Calculated properties

ordered ZnTe0.25S0.75 (R3m), temperature: 300, mass of: S, mass: 79.0 | Boltzmann equation in r²SCAN+rVV10, with S's mass set to 79 | r2SCAN Boltzmann-transport lattice thermal conductivity κ_lat at room temperature, averaged over x, y and z, with the mass of one element artificially changed 11.79 W/m·K | phonon thermal conductivity κ_ph in the highest-κ direction at room temperature, from the Boltzmann equation with r2SCAN and a modified mass for one element 13.00 W/m·K | lattice thermal conductivity along the least conductive direction at room temperature (BTE, r2SCAN, one element's atomic mass modified) 9.36 W/m·K | lattice thermal conductivity anisotropy κ_max/κ_min at room temperature with one element's mass changed (BTE, r2SCAN) 1.39 | isotopically pure average lattice thermal conductivity at room temperature (r2SCAN, BTE, one element's mass changed) 12.30 W/m·K | mean relative phonon linewidth at room temperature (BTE, r2SCAN, one element's mass changed) 0.90 %
chromium(III) vanadate (C2/m) | r²SCAN+U | theoretical bandgap energy 1.2 eV; vs observed: CrVO4 (Cmcm): optical gap 2.62 eV (from a Tauc plot for direct transitions, at room temperature, by optical absorption, on a pressed polycrystalline pellet)
rubidium tin oxide Rb2SnO2 (P2_12_12_1) | HSE06+D3 | theoretical bandgap energy 3.1 eV
lithium neodymium sulfide LiNd2S3 (Immm), (011) slab | r2SCAN | surface energy per unit area 0.6 J m-2
1T-TiSe2 (P-3m1) | r²SCAN+rVV10 | V/N 22 A^3/atom; vs observed: volume 21.80 Å³/atom (diffraction)
rocksalt strontium polonide | full matrix elements in PBEsol, on HSE06's bands | full-matrix-element hole mobility 92 cm²/(V s)
magnesium scandium selenide spinel | Boltzmann equation in r²SCAN+rVV10 | relative coherence contribution to the lattice thermal conductivity at room temperature (BTE, r2SCAN) 4.00 % | anisotropy factor κ_lat(max)/κ_lat(min) at room temperature from the BTE with the r2SCAN meta-GGA 1.00 | 300 K lattice thermal conductivity (LTC) in the lowest-κ direction from r2SCAN Boltzmann transport calculations 7.11 W/m·K | average phonon linewidth-to-frequency ratio at room temperature from the Boltzmann transport equation with r2SCAN 1.20 % | average κ_lat (r2SCAN+vdW, 300 K) 7.1 W/m·K
Y2ScTe4 (C2/m) | r²SCAN, for the best-conducting or the mean polarisation | lowest plasmon excitation energy (polarization-averaged or polarized along the best-conducting direction) 1.11 eV
V2O5 (Pnma) | HSE06+D3 | ΔE_f -2.2 eV per atom; vs observed: V2O5 (Pmmn): formation enthalpy -373 kcal/mol (298 K)
Rh-Au compound RhAu7 (Fm-3m) | r2SCAN | ΔE_f 0.1 eV per atom
Fe-Co compound Fe5Co3 (Im-3m) | r²SCAN, from the optical spectrum | conduction-electron plasma energy 6.08 eV
CaLaFeMoO6 (Pc) | r²SCAN+U, with HSE06's ε∞ | maximum electromechanical coupling coefficient k_t² 0.1 % | maximum longitudinal piezoelectric voltage coefficient 11.3 mV m/N | maximum piezoelectric energy-harvesting FOM (e31,f)²/(ε_0ε_r) 1.0 GPa | maximum thickness-shear electromechanical coupling coefficient k² 0.4 %
ordered Cd0.6Zn0.4Te0.2Se0.8 (C2) | r²SCAN+rVV10 | theoretical bandgap energy 1.2 eV
magnesium germanium diarsenide (I-42d), temperature: 300 | Boltzmann equation in PET-MAD, on a structure that the potential relaxed and DFT didn't | Tr(κ_L)/3 at room temperature (BTE, ML interatomic potential) 16.58 W/m·K | largest principal value of the lattice thermal conductivity tensor at room temperature (machine learning interatomic potential, phonon BTE) 17.07 W/m·K | smallest principal value of the MLIP-based BTE lattice thermal conductivity tensor at room temperature 16.34 W/m·K | max/min LTC anisotropy at room temperature (MLIP-BTE) 1.04 | mean phonon thermal conductivity κ_ph at room temperature for isotopically pure material (Boltzmann transport, machine-learned force field) 16.97 W/m·K | average phonon broadening relative to mode frequency at room temperature from the BTE with a machine-learning force field 0.60 %
Ba4Bi3 (I-43d) | r²SCAN+rVV10 | net magnetic moment μ 0.0 μB per atom
Ag4 O4 S1 Se1 (P2_13) | r2SCAN | net magnetic moment μ 0.0 μB per atom
scandium indium sulfide Sc2InS (R-3m) | r2SCAN | phonon-limited resistivity at room temperature along the most conductive direction (r2SCAN, with any spin-orbit correction) 25.12 μΩ-cm
Mg-Tl compound Mg7Tl2 (P-31m) | r2SCAN (remark: with spin-orbit coupling) | E_compound − E_competing phases 54 meV per atom
BiSc3S6 (P21/m) | r2SCAN | BTE-calculated LTC along the a axis at room temperature using r2SCAN 1.00 W/m·K | κ_L along b at room temperature (r2SCAN, phonon BTE) 2.43 W/m·K | lattice thermal conductivity along the c axis at room temperature (BTE, r2SCAN) 1.39 W/m·K | κ-weighted median phonon MFP (r2SCAN, BTE, 300 K) 5.3 nm | isotopically pure average lattice thermal conductivity at room temperature (r2SCAN, BTE) 1.61 W/m·K | four-phonon scattering rate of heat-carrying phonons normalized to their total rate at room temperature (Boltzmann equation, r2SCAN functional) 10.3 %
indium aluminum nitride In2AlN3 (Cmc2_1) | r²SCANh | theoretical minimum vertical gap between the valence and conduction bands 2.02 eV | theoretical fundamental gap including spin–orbit effects 2.02 eV | density 6.13 g/cm3 | E_compound − E_competing phases 11 meV per atom
Al2GeTe (I-42d) | r²SCAN, at 300 K with vibrations | phonon-corrected volume V at room temperature from the r2SCAN meta-GGA 26.96 A^3/atom
diphosphorus trisulfide (Pnma), (101) slab | r²SCAN+rVV10 | surface energy per unit area 0.2 J m-2
Sc6MoO12 (R-3) | r2SCAN | elastic shear modulus 80 GPa | Young's modulus E 209 GPa
ordered Mg0.2Cd0.8S (I-4), temperature: 300, mass of: Mg, mass: 112.4 | Boltzmann equation in r²SCAN+rVV10, with Mg's mass set to 112.4 | off-diagonal share of the phonon thermal conductivity at room temperature from r2SCAN Boltzmann transport with one atomic species assigned a different mass 1.24 % | r2SCAN BTE 4ph share of heat-carrying phonon scattering at room temperature with mass substitution on one element 28.5 % | κ-weighted median phonon MFP at room temperature with mass substitution on one element (Boltzmann transport, r2SCAN meta-GGA) 161.6 nm | r2SCAN phonon thermal conductivity in the a direction at room temperature from Boltzmann transport theory with one element's mass artificially altered 10.93 W/m·K | b-direction κ_ph at room temperature from the Peierls–Boltzmann equation at the r²SCAN level, with one element assigned a different atomic mass 10.93 W/m·K | r²SCAN Boltzmann transport lattice thermal conductivity κ_lat along c at room temperature with an artificial mass for one element 8.91 W/m·K
AlSbSe3 (Cmc21), (010) surface | r²SCAN+rVV10 | surface energy per unit area 0.1 J m-2
calcium titanium oxide Ca2Ti3O8 (C2/m) | r²SCAN, of the electrons alone, at long wavelengths | index of refraction 2.109 | linear birefringence 0.323
HfSe (P-6m2) | r²SCAN+rVV10 | V/N 19 A^3/atom
WZ indium monophosphide | r²SCAN+rVV10 with the gap of HSE06, with independent particles | thin-film extinction coefficient (k) at λ = 365 nm 0.74 | film n at 365 nm 4.00
Bi1 F1 Se2 Sr1 (P4/nmm) | HSE06 | theoretical minimum vertical gap between the valence and conduction bands 1.00 eV
lanthanum nickel silicide La2Ni2Si (Immm) | r²SCAN+rVV10 | elastic shear modulus 23 GPa | Young's modulus E 62 GPa
zincblende beryllium polonide | r2SCAN | electronic dielectric permittivity ε_el (r2SCAN meta-GGA) 8.37
lithium nitrate (R-3c) | r²SCANh, of the electrons alone, at long wavelengths | linear birefringence 0.260 | index of refraction 1.586; vs observed: refractive index 1.735 (at 589 nm, in the basal plane)